Calculated properties

Pt2HfGe2 (I4/mmm) by rVV10 (remark: doubtful: it relaxed to a cell whose proportions differ from the given one's by over 8%) -> atomic volume 18.7 Å³/atom
MnFe3B4 (Cm) by MACE-MPA-0 (machine-learned potential) -> atomic volume 7.8 Å³/atom
NbCr3C2N2 (#12) by r²SCAN -> atomic volume 8.9 Å³/atom
NiAl2S4 (#12) by MACE-MPA-0 (machine-learned potential) -> atomic volume 16.7 Å³/atom
C8H6N2O2Te4 (P-1), at 4 GPa by r2SCAN+D3(BJ) -> atomic volume 12.0 Å³/atom
NbTa4PtAl2 (#6) by GGA-PBEsol -> atomic volume 16.6 Å³/atom
ZnN6 (#5), at a pressure of 6 GPa by GGA-PBEsol -> atomic volume 11.2 Å³/atom
CsK4LiBi2 (#156) by MACE-MPA-0 (machine-learned potential) -> atomic volume 44.6 Å³/atom
K2TlInSb2 (#8) by GGA-PBEsol -> atomic volume 36.2 Å³/atom
TiMnCo4 (F-43m), +1.5% biaxial strain in the (001) plane by MACE-MPA-0 (machine-learned potential) -> atomic volume 12.5 Å³/atom
PtNi3Ge4 (Pm), +4.5% uniaxial strain along [010] by MACE-MPA-0 (machine-learned potential) -> atomic volume 14.7 Å³/atom
CuZr (#221) by DFT-LDA -> atomic volume 16.3 Å³/atom
PtCu (#221) by r²SCAN -> atomic volume 13.4 Å³/atom
Au3Ag7 (C2/m) by r²SCAN -> atomic volume 17.3 Å³/atom
AuCuZn2 (#59), under biaxial strain of -2.4% in the (001) plane by GGA-PBEsol -> atomic volume 13.7 Å³/atom; vs lab value: unstrained AuCuZn2 (Fm-3m): volume 14.38 Å³/atom (diffraction)
Cs2SrSnGeTe4 (Cm) by SevenNet-0 (machine-learned potential) -> atomic volume 42.4 Å³/atom